Computed values

tetragonal NbAlCa$_{2}$O$_{6}$ (I4/m) was studied in RPA@r²SCAN (remark: doubtful: it includes the strain energy of another functional's geometry), where its E$_{f}$ equals -3.25 eV/atom.
monoclinic CdN$_{6}$ (C2) (at p = 5 GPa) was studied in r²SCAN, where its a-axis lattice constant equals 13.04 Å, its c lattice constant equals 5.072 Å, its ρ$_{calc}$ equals 3.945 g/cm3 and its average nearest-neighbour interatomic distance equals 1.310 Å. Measurements on CdN6 (Pbca) at ambient pressure find a density of 3.24 g/cm³.
Within rVV10, In4Se3S (R3m) (-1% biaxial strain in the (0001) plane) is found to have a mean atomic volume of 29.4 Å3/atom.
Within optB88-vdW, orthorhombic MgCdBaTe$_{3}$ (Cmcm) is found to have a theoretical E$_{gap}$ of 0.86 eV.
Within PBEsol, chalcopyrite lithium gallium diselenide is found to have a θ$_{D}$^el of 235.0 K.
Within PBEsol, trigonal ZrLuSbO$_{6}$ (P312) is found to have a static relative permittivity of 18.2.
Within r²SCAN, Nb3Mo3Al2 (R32) is found to have a mean atomic volume of 16.2 Å3/atom.
monoclinic lanthanum orthoniobate was studied in MACE-MPA-0 (machine-learned potential), where its E$_{f}$ equals -3.28 eV/atom.
IrAl5 (Pmmm) was studied in PET-OMat-S (machine-learned potential) (remark: without LO-TO splitting), where its highest-frequency Γ mode without LO–TO splitting equals 396 cm^-1.
Within r²SCAN, cubic GaPtNb (F$\bar{4}$3m) is found to have a theoretical E$_{gap}$ of 0.72 eV.
Within PBEsol, tetragonal SnSiS$_{4}$ (I$\bar{4}$) is found to have a hole conductivity effective mass (directional harmonic mean) of 0.765 m_e, a Voigt–Reuss–Hill shear modulus of 12.18 GPa, a modulus of elasticity (Hill average) of 30.14 GPa, an elastic modulus C$_{11}$ of 36.09 GPa and an elastic modulus C$_{12}$ of -0.38 GPa.
trigonal Cu$_{2}$TeF$_{6}$ (P$\bar{3}$1m) was studied in rSCAN, where its theoretical E$_{gap}$ equals 0.80 eV.
TiGeO4 (Cmmm) (+1.5% uniaxial strain along [001], other dimensions held) was studied in rMS-RPBEl, where its ΔE vs. the undeformed cell equals 2.390 meV per atom and its σ (uniaxial, tension positive) equals 6.661 GPa.
orthorhombic strontium dioxide (Cmcm) ((001) plane strained biaxially by +2%) was studied in PBEsol (remark: without LO-TO splitting), where its highest-frequency Γ mode without LO–TO splitting equals 880 cm^-1. Measurements on unstrained SrO2 (I4/mmm) find a highest zone-centre phonon of 865 cm⁻¹ (powder, Raman).
Within PBEsol, Pb4ZnCuO6 (C2/m) (on the lattice of Ba4ZnCuO6) is found to have a net spin moment of 0.08 μB per atom.
Within r²SCAN, cubic Zn$_{4}$MnZr (F$\bar{4}$3m) (remark: without LO-TO splitting) is found to have a highest-frequency Γ mode without LO–TO splitting of 312 cm^-1.
monoclinic GaZn$_{2}$V (C2/m) was studied in PBEsol, where its density of states within about 0.4 eV of the Fermi energy equals 0.414 states/eV per atom.
trigonal TlCaO$_{6}$Cl (P312) was studied in PBEsol+D3(BJ) (remark: doubtful), where its average ε$_{∞}$ equals 4.471 and its directionally averaged long-wavelength refractive index equals 2.115.
Within rVV10, GaSnSe3 (P-31m) is found to have a density of states within about 0.2 eV of the Fermi energy of 0.107 states/eV per atom.
tetragonal AlAgZr$_{2}$ (P4/mmm) was studied in LDA, where its density of states within about 0.2 eV of the Fermi energy equals 0.768 states/eV per atom and its average Fermi velocity equals 4.025 10⁵ m/s.
Within optB86b-vdW, LuYRu2Si2 (P4mm) is found to have a mean atomic volume of 18.6 Å3/atom.
TiSiC2 (R3m) was studied in r²SCAN, where its a-axis lattice constant equals 3.183 Å, its c lattice constant equals 16.03 Å, its ρ$_{calc}$ equals 3.540 g/cm3 and its average nearest-neighbour interatomic distance equals 1.930 Å.
Within PET-OMAD-S (machine-learned potential), rhombohedral magnesium hafnate (R32) is found to have a B$_{0}$ of 161 GPa.
Within PET-OMat-S+D3(BJ) (machine-learned potential), trigonal Ti$_{2}$HfSiC$_{4}$ (P3m1) is found to have an elastic modulus C$_{44}$ of 36.62 GPa, a Poisson's ratio (Voigt–Reuss–Hill average) of 0.380, a v$_{L}$ (polycrystal) of 6.219 km s⁻¹, a polycrystalline shear wave velocity of 2.736 km s⁻¹ and a θ$_{D}$^el of 392.4 K.
monoclinic BiAsTe$_{2}$S (P2/m) (with the lattice vectors of BiSbTe$_{2}$S) was studied in r²SCAN+D3(BJ) (remark: without LO-TO splitting), where its highest-frequency Γ mode without LO–TO splitting equals 235 cm^-1.
Within PET-OMat-S (machine-learned potential), tetragonal PtNb$_{2}$ (I4/mcm) is found to have an elastic modulus C$_{44}$ of 76.24 GPa, a Poisson's ratio (Voigt–Reuss–Hill average) of 0.354, a v$_{L}$ (polycrystal) of 4.986 km s⁻¹, a polycrystalline shear wave velocity of 2.367 km s⁻¹ and a θ$_{D}$^el of 303.5 K.
hexagonal RuW$_{4}$NbC$_{6}$ (P$\bar{6}$m2) was studied in revTPSS, where its mean atomic volume equals 10.4 Å3/atom.
Within PBEsol, monoclinic RuLu$_{2}$LiO$_{6}$ (P2$_{1}$/c) (ε = -2.4% along [010], all other strain components zero) (remark: without LO-TO splitting) is found to have a highest-frequency Γ mode without LO–TO splitting of 690 cm^-1.
monoclinic Zn$_{3}$MgCdS$_{2}$Te$_{3}$ (Cm) was studied in PBEsol (remark: doubtful), where its static relative permittivity equals 10.3.
Within r²SCAN, orthorhombic PdRb$_{2}$F$_{2}$Br$_{2}$ (Pmm2) is found to have a theoretical E$_{gap}$ of 1.51 eV.
triclinic Be$_{4}$Mg$_{2}$SeS$_{5}$ (P1) was studied in HSE06, where its theoretical E$_{gap}$ equals 3.93 eV.
Within MS1, Ca3MnCuO5 (Imm2) is found to have a net spin moment of 0.40 μB per atom.